| Compound | Symmetry | Case | experiment | Method | Remark | Atomic volume [A^3/atom] |
|---|---|---|---|---|---|---|
| tetragonal SnZnO2 | #99 | - | - | r²SCAN+D3(BJ) | - | 16.6 |
| tetragonal SrTiO3 | #99 | -0.8% biaxial strain in the (001) plane | unstrained SrTiO3 (Pm-3m): volume 11.91 Å³/atom (diffraction) | MACE-MPA-0 (machine-learned potential) | - | 12.3 |
| monoclinic In2GaAl3P6 | #8 | - | - | LDA | - | 21.6 |
| Cs2IBr | P4/mmm | - | - | PBE | - | 46.6 |
| 2H-CuGaO2 | - | - | CuGaO2 (R-3m): volume 11.32 Å³/atom (diffraction) | PBEsol+D4 | - | 10.7 |
| rhombohedral MgSiN2 | #160 | - | - | PET-OMAD-S+D3(BJ) (machine-learned potential) | - | 10.6 |
| La3YO6 | Cm | +2% biaxial strain in the (001) plane | - | PBEsol | - | 15.7 |
| TiFe3Co2 | Cmmm | -1% biaxial strain in the (010) plane | - | PBE | doubtful | 11.8 |